DFT results

In experiments on CoAl (B2, Pm-3m), the density is 6.14 g/cm³ (from lattice parameters). Within DFT-PBEsol, rhombohedral CoAl (cobalt aluminide) [R-3m] (no spin) is found to have a unit cell dimension a of 2.668 Å, a c-axis lattice parameter of 11.53 Å, a theoretical density of 6.022 g/cm3 and a ⟨d$_{NN}$⟩ of 2.463 Å.

Within DFT-PBEsol, orthorhombic Ag$_{5}$PS$_{4}$I$_{2}$ [Amm2] (-1% biaxial strain in the (001) plane) is found to have a unit cell dimension a of 7.360 Å, a unit cell dimension b of 11.10 Å, a c-axis lattice parameter of 6.735 Å, a theoretical density of 5.750 g/cm3, a ⟨d$_{NN}$⟩ of 2.359 Å and a shortest center-to-vertex distance in the I coordination polyhedron of 2.791 Å.

Within DFT-PBEsol, monoclinic LiCo$_{3}$O$_{6}$ [C2/m] (-2% biaxial strain in the (001) plane) is found to have a unit cell dimension a of 4.721 Å, a unit cell dimension b of 8.148 Å, a c-axis lattice parameter of 5.153 Å, a theoretical density of 4.923 g/cm3, a ⟨d$_{NN}$⟩ of 1.874 Å and a shortest center-to-vertex distance in the Li coordination polyhedron of 2.118 Å.

trigonal Cu$_{2}$CdSnO$_{4}$ [P-3m1] was studied in DFT-PBEsol, where its unit cell dimension a equals 3.411 Å, its c-axis lattice parameter equals 11.49 Å, its theoretical density equals 6.055 g/cm3, its ⟨d$_{NN}$⟩ equals 1.900 Å, its shortest center-to-vertex distance in the Cd coordination polyhedron equals 2.269 Å and its d$_{max}$ from Cd to its first coordination shell equals 2.269 Å.

Measurements on unstrained CoSi2 (CaF2 structure, Fm-3m) find a = 5.356 Å (298 K). Measurements on unstrained CoSi2 (cubic, Fm-3m) find a density of 4.94 g/cm³ (theoretical density). fluorite-type cobalt disilicide (+1% uniaxial strain along [111]) was studied in DFT-PBE, where its unit cell dimension a equals 5.367 Å, its theoretical density equals 4.946 g/cm3, its ⟨d$_{NN}$⟩ equals 2.322 Å, its shortest center-to-vertex distance in the Co coordination polyhedron equals 2.322 Å, its d$_{max}$ from Co to its first coordination shell equals 2.331 Å and its avg. transverse strain ε$_{T}$ equals -0.302 %.

NdMnAl9 [P63/mmc] was studied in DFT-PBE, where its unit cell dimension a equals 7.356 Å and its c-axis lattice parameter equals 8.362 Å.

monoclinic SnSi$_{4}$C [Cm] (-0.75% biaxial strain in the (010) plane) was studied in DFT-PBE, where its unit cell dimension a equals 10.24 Å, its unit cell dimension b equals 3.733 Å, its c-axis lattice parameter equals 12.43 Å, its theoretical density equals 3.399 g/cm3, its ⟨d$_{NN}$⟩ equals 2.136 Å and its shortest center-to-vertex distance in the Si coordination polyhedron equals 1.871 Å.

Measurements on FeNi (P4/mmm) find a = 2.533, c = 3.582 Å (diffraction). Measurements on FeNi (tetrataenite, P4/mmm) find a density of 8.275 g/cm³ (calculated from cell). Within DFT-PBEsol, L10 FeNi [P4/mmm] is found to have a unit cell dimension a of 2.467 Å, a c-axis lattice parameter of 3.534 Å, a theoretical density of 8.842 g/cm3, a ⟨d$_{NN}$⟩ of 2.467 Å, a shortest center-to-vertex distance in the Fe coordination polyhedron of 2.467 Å and a d$_{max}$ from Fe to its first coordination shell of 2.483 Å.

A 2D slab of LiFeI$_{4}$ was studied in DFT (LDA), where its unit cell dimension a equals 3.956 Å, its unit cell dimension b equals 6.732 Å, its ⟨d$_{NN}$⟩ equals 2.680 Å and its height difference Δz between the highest and lowest atoms equals 3.134 Å.

Within DFT (r2SCAN), hexagonal Zn$_{4}$InScO$_{7}$ [P6$_{3}$/mmc] (+2% biaxial strain in the (0001) plane) is found to have a unit cell dimension a of 3.416 Å, a c-axis lattice parameter of 32.68 Å, a theoretical density of 5.362 g/cm3, a ⟨d$_{NN}$⟩ of 1.994 Å, a shortest center-to-vertex distance in the Zn coordination polyhedron of 1.955 Å and a d$_{max}$ from Zn to its first coordination shell of 2.053 Å.

As measured, PtSn4 (orthorhombic PtSn4 type, Ccce) has a = 6.421, b = 11.359, c = 6.377 Å (single crystal, 300 K, Ccca setting, single-crystal X-ray diffraction, on the paper's own axes). orthorhombic PtSn$_{4}$ [Ccce] (-1.5% biaxial strain in the (001) plane) was studied in DFT (LDA), where its unit cell dimension a equals 6.281 Å, its unit cell dimension b equals 11.12 Å, its c-axis lattice parameter equals 6.438 Å, its theoretical density equals 9.896 g/cm3, its ⟨d$_{NN}$⟩ equals 2.764 Å and its shortest center-to-vertex distance in the Pt coordination polyhedron equals 2.764 Å.

tetragonal HfZrC$_{2}$ [P4/mmm] was studied in DFT-PBEsol, where its unit cell dimension a equals 3.280 Å, its c-axis lattice parameter equals 4.638 Å, its theoretical density equals 9.776 g/cm3, its ⟨d$_{NN}$⟩ equals 2.319 Å, its shortest center-to-vertex distance in the Zr coordination polyhedron equals 2.319 Å and its d$_{max}$ from Zr to its first coordination shell equals 2.319 Å.

As measured, BiSe (Fm-3m) has a = 5.99 Å (halite, 298 K). As measured, BiSe (P-3m1) has a density of 7.98 g/cm³. rock salt bismuth monoselenide was studied in DFT-PBE, where its unit cell dimension a equals 6.157 Å, its theoretical density equals 8.196 g/cm3 and its ⟨d$_{NN}$⟩ equals 3.078 Å.

Ag2Cd [Immm] was studied in DFT-PBE, where its unit cell dimension a equals 3.048 Å, its unit cell dimension b equals 4.142 Å, its c-axis lattice parameter equals 8.971 Å, its theoretical density equals 9.624 g/cm3, its ⟨d$_{NN}$⟩ equals 2.968 Å and its shortest center-to-vertex distance in the Cd coordination polyhedron equals 2.979 Å.

Li2TaNbO6 [P4/m] was studied in DFT (r2SCAN), where its unit cell dimension a equals 5.378 Å, its c-axis lattice parameter equals 3.917 Å, its theoretical density equals 5.625 g/cm3 and its ⟨d$_{NN}$⟩ equals 2.051 Å.

Within DFT (r2SCAN), trigonal Rh$_{3}$Si$_{2}$ [P-3m1] (-2% biaxial strain in the (0001) plane) is found to have a unit cell dimension a of 3.888 Å, a c-axis lattice parameter of 5.203 Å, a theoretical density of 8.894 g/cm3, a ⟨d$_{NN}$⟩ of 2.368 Å, a shortest center-to-vertex distance in the Si coordination polyhedron of 2.339 Å and a d$_{max}$ from Si to its first coordination shell of 2.782 Å.